B2 In1 Lu1 O6 in R-3, #148
functional: PET-OMAD-S (machine-learned potential)
elastic constant C44: 53.52 GPa
Poisson's ratio (Hill average): 0.320
longitudinal speed of sound in a polycrystal: 5.854 km/s
transverse speed of sound in a polycrystal: 3.015 km/s
elastic Debye temperature: 451.6 K

Br6 Hf1 Li2 in P-31m, #162
functional: PET-OMAD-S+D3(BJ) (machine-learned potential)
elastic constant C44: 7.06 GPa
Poisson's ratio (Hill average): 0.231

TaTi2Si3C6 in P3m1
functional: PET-MAD-S 1.6 (machine-learned potential)
elastic constant C44: 79.22 GPa
Poisson's ratio (Hill average): 0.260
longitudinal speed of sound in a polycrystal: 8.143 km/s
transverse speed of sound in a polycrystal: 4.639 km/s
elastic Debye temperature: 673.3 K

CsGaPH in P3m1
functional: PET-MAD-S 1.6 (machine-learned potential)
elastic constant C44: 27.23 GPa
Poisson's ratio (Hill average): 0.258
longitudinal speed of sound in a polycrystal: 4.028 km/s
transverse speed of sound in a polycrystal: 2.300 km/s
elastic Debye temperature: 268.2 K

Mg5 Ni1 in P4/mmm, #123
functional: EAM (force field)
remark: doubtful: it relaxed to a cell whose proportions differ from the given one's by over 8%
elastic constant C44: 28.17 GPa
Poisson's ratio (Hill average): 0.311
longitudinal speed of sound in a polycrystal: 5.473 km/s
transverse speed of sound in a polycrystal: 2.868 km/s
elastic Debye temperature: 347.5 K

Ag3 Cu1 in P4/mmm, #123
functional: PET-OMAD-S (machine-learned potential)
elastic constant C44: 55.69 GPa
Poisson's ratio (Hill average): 0.356
longitudinal speed of sound in a polycrystal: 4.031 km/s
transverse speed of sound in a polycrystal: 1.904 km/s
elastic Debye temperature: 256.8 K

Zr2AgAl3 in R-3m
functional: EAM (force field)
elastic constant C44: 30.95 GPa
Poisson's ratio (Hill average): 0.372
longitudinal speed of sound in a polycrystal: 5.301 km/s
transverse speed of sound in a polycrystal: 2.393 km/s
elastic Debye temperature: 303.4 K

C6 Ta3 Ti1 V2 in P3m1, #156
functional: PET-OMAD-S (machine-learned potential)
elastic constant C44: 203.8 GPa
Poisson's ratio (Hill average): 0.250
longitudinal speed of sound in a polycrystal: 7.018 km/s
transverse speed of sound in a polycrystal: 4.051 km/s
elastic Debye temperature: 620.8 K

chalcopyrite CuGaTe2 in I-42d
functional: DFT (PBEsol)
elastic constant C44: 35.50 GPa
highest zone-centre vibration of the computed cell: 205.1 cm⁻¹
Poisson's ratio (Hill average): 0.295
longitudinal speed of sound in a polycrystal: 3.902 km/s
transverse speed of sound in a polycrystal: 2.102 km/s
elastic Debye temperature: 233.4 K
measured: longitudinal speed of sound 3.985 km/s (polycrystal, ultrasonic pulse-echo), transverse speed of sound 2.115 km/s (polycrystal, ultrasonic pulse-echo), Debye temperature 226.2 K (extrapolated to 0 K)

Pb4 Se4 Te1 Zn1 in I4/m, #87
functional: PET-OMAD-S (machine-learned potential)
elastic constant C44: 9.28 GPa
Poisson's ratio (Hill average): 0.378
longitudinal speed of sound in a polycrystal: 2.718 km/s
transverse speed of sound in a polycrystal: 1.203 km/s
elastic Debye temperature: 134.4 K

ZrVAl2 in I4/mmm
functional: PET-MAD-S 1.6 (machine-learned potential)
elastic constant C44: 80.75 GPa
Poisson's ratio (Hill average): 0.370

Ba1 La1 N1 O1 in R3m, #160
functional: PET-OMat-S (machine-learned potential)
remark: doubtful: the cell is unstable against strain in DFT
elastic constant C44: 16.86 GPa
Poisson's ratio (Hill average): 0.393
longitudinal speed of sound in a polycrystal: 4.201 km/s
transverse speed of sound in a polycrystal: 1.764 km/s
elastic Debye temperature: 217.8 K

Ru2 Ta1 Ti1 in Fm-3m, #225
functional: DFT (PBEsol)
elastic constant C44: 93.92 GPa
Poisson's ratio (Hill average): 0.357
longitudinal speed of sound in a polycrystal: 5.481 km/s
transverse speed of sound in a polycrystal: 2.582 km/s
elastic Debye temperature: 352.2 K

Ba2 Cu1 Zn1 in R3m, #160
functional: PET-OMat-S (machine-learned potential)
elastic constant C44: 1.54 GPa
Poisson's ratio (Hill average): 0.268
longitudinal speed of sound in a polycrystal: 1.835 km/s
transverse speed of sound in a polycrystal: 1.033 km/s
elastic Debye temperature: 101.3 K

C1 Hf2 In1 Nb1 in P4/mmm, #123
functional: DFT (PBEsol)
elastic constant C44: 54.69 GPa
Poisson's ratio (Hill average): 0.318
longitudinal speed of sound in a polycrystal: 4.811 km/s
transverse speed of sound in a polycrystal: 2.483 km/s
elastic Debye temperature: 320.3 K

Au1 O2 Sc1 in R-3m, #166
functional: MACE-MPA-0+D3(BJ) (machine-learned potential)
elastic constant C44: 13.66 GPa
Poisson's ratio (Hill average): 0.381
longitudinal speed of sound in a polycrystal: 4.560 km/s
transverse speed of sound in a polycrystal: 2.002 km/s
elastic Debye temperature: 280.1 K

AgCuHgSiS4 in I-4
functional: PET-MAD-S 1.6 (machine-learned potential)
elastic constant C44: 28.96 GPa
Poisson's ratio (Hill average): 0.356
longitudinal speed of sound in a polycrystal: 4.239 km/s
transverse speed of sound in a polycrystal: 2.004 km/s
elastic Debye temperature: 244.3 K

Be2 S2 Se3 Zn3 in R3m, #160
functional: PET-OMat-S (machine-learned potential)
elastic constant C44: 31.18 GPa
Poisson's ratio (Hill average): 0.275
longitudinal speed of sound in a polycrystal: 5.115 km/s
transverse speed of sound in a polycrystal: 2.848 km/s
elastic Debye temperature: 349.1 K

Cd1 P2 in I4122, #98
functional: r2SCAN meta-GGA
elastic constant C44: 41.83 GPa
highest zone-centre vibration of the computed cell: 445.5 cm⁻¹
Poisson's ratio (Hill average): 0.271

Ag1 Ge1 V1 in P4/nmm, #129
functional: SevenNet-l3i5 (machine-learned potential)
elastic constant C44: 16.18 GPa
Poisson's ratio (Hill average): 0.417

Al3P2Bi in P-4m2
functional: DFT (PBEsol)
elastic constant C44: 40.71 GPa
Poisson's ratio (Hill average): 0.298
longitudinal speed of sound in a polycrystal: 5.197 km/s
transverse speed of sound in a polycrystal: 2.788 km/s
elastic Debye temperature: 322.4 K

In1 Lu1 O1 Se2 in P4/nmm, #129
functional: MACE-MPA-0 (machine-learned potential)
elastic constant C44: 21.24 GPa
Poisson's ratio (Hill average): 0.330
longitudinal speed of sound in a polycrystal: 3.773 km/s
transverse speed of sound in a polycrystal: 1.900 km/s
elastic Debye temperature: 228.8 K

Ge1 La1 Ni1 in I41md, #109
functional: PET-OMat-S (machine-learned potential)
elastic constant C44: 23.41 GPa
Poisson's ratio (Hill average): 0.373
longitudinal speed of sound in a polycrystal: 4.067 km/s
transverse speed of sound in a polycrystal: 1.831 km/s
elastic Debye temperature: 222.0 K

Ir1 Li1 Nb1 in P-62m, #189
functional: PET-OMat-S (machine-learned potential)
elastic constant C44: 32.46 GPa
Poisson's ratio (Hill average): 0.375
longitudinal speed of sound in a polycrystal: 4.572 km/s
transverse speed of sound in a polycrystal: 2.043 km/s
elastic Debye temperature: 278.0 K